First-principles data

Formula	Symmetry	Case	Method	Remark	net magnetic moment μ [μB/atom]	measured
Ca1 F6 Ni1 Sr1	Aea2	-	PBE+U	-	0.22	-
KNaNiF4	Fmm2	at 7.5 GPa	DFT-r2SCAN	-	0.00	-
Cd2 F6 Fe2 O1	Fd-3m	-	PBE+U	-	0.00	-
Co1 Ni1 Pt2	Cmmm	under biaxial strain of +1% in the (010) plane	DFT-PBE	-	0.88	-
Se1 Te1 V1	-	two-dimensional crystal, +3% uniaxial strain along the shortest lattice vector, other dimensions fixed	DFT-PBE	-	0.33	-
Cd1 Co1 F4	Cmmm	(001)-layered antiferromagnetic order	DFT-PBEsol	-	0.00	-
Ru3Ir2Co	P-3m1	-	DFT-r2SCAN	-	0.38	-
CaRuO3	I4/mcm	on the lattice of SrRuO3	DFT-PBEsol	-	0.33	-
Fe2 Mn1 Ni1	P3m1	-	SCAN	-	2.31	-
Fe1 Ni3	R-3m	under biaxial strain of +3% in the (0001) plane	LAK	-	1.30	unstrained Fe1 Ni3 (Pm-3m): saturation moment per atom = 1.183 μB (magnetic induction)
Mn3SnN	R-3m	-	LAK	-	0.00	Mn3SnN (perovskite, Pm-3m): saturation moment per atom = 0.396 μB (ferromagnetic, per Mn atom)
BaSrFeBiSe6	F-43m	-	DFT-PBE	-	0.34	-
Co2 Ni1 Pt1	P3m1	-	DFT-PBE	-	1.11	-
L12 Fe3Ni	Pm-3m	under biaxial strain of -2.4% in the (111) plane	DFT-PBEsol	-	1.35	-
Cr1 F4 O2 V1	P3_1	-	PBE+U	-	0.38	-
Au3 Fe2 Ni3	P-4m2	-	DFT-PBE	-	1.03	-
Fe1 Na1 O4 Ti1	Pnma	-	PBE+U	-	0.00	-
Br3 Cl3 K2 Mo1	R3m	-	DFT (LDA)	-	0.22	-
SrRuO3 (monostrontium ruthenate)	I4/mcm	-	DFT-r2SCAN	-	0.40	SrRuO3 (Pnma): saturation moment per atom = 0.32 μB
H2 Ni1 O2	P-3m1	-	rSCAN	-	0.40	-
Mo1 Re1 Te4	P-6m2	under 3 GPa pressure	DFT (LDA)	doubtful	0.00	-
Cd1 Mn1 S2	Cm	under uniaxial strain of +2.4% in the [100] direction	DFT-r2SCAN	-	0.00	-
Au1 Fe1 V2	P4/mmm	under 16 GPa pressure	DFT-PBE	doubtful	0.16	-
Ag1 Eu1 Hf1 O6 W1	F-43m	-	PBEsol+U	-	0.70	-
Ba1 Cr4 O8 Sr1	Immm	-	DFT-r2SCAN	-	0.00	-
Mo2 Re1 S8 V1	P-6m2	-	DFT-HSE06	-	0.16	-
Ti2CoCu	P4/mmm	+4.5% shear strain between [100] and [001]	DFT-PBEsol	doubtful	0.08	-
CsTlCrO3	Cmcm	-	DFT-r2SCAN	-	0.00	-
Au1 Co1 Cu1	P3m1	-	optB88-vdW	-	0.00	-
C4 Cr1 Ti2 Zr1	C2/m	-	DFT (LDA)	-	0.09	-
Cs1 Fe1 O4 Zr1	Imm2	-	PBE+U	-	0.00	-
O4 Ti1 V1	I-4m2	under biaxial strain of -2% in the (110) plane	DFT-PBE	-	0.16	-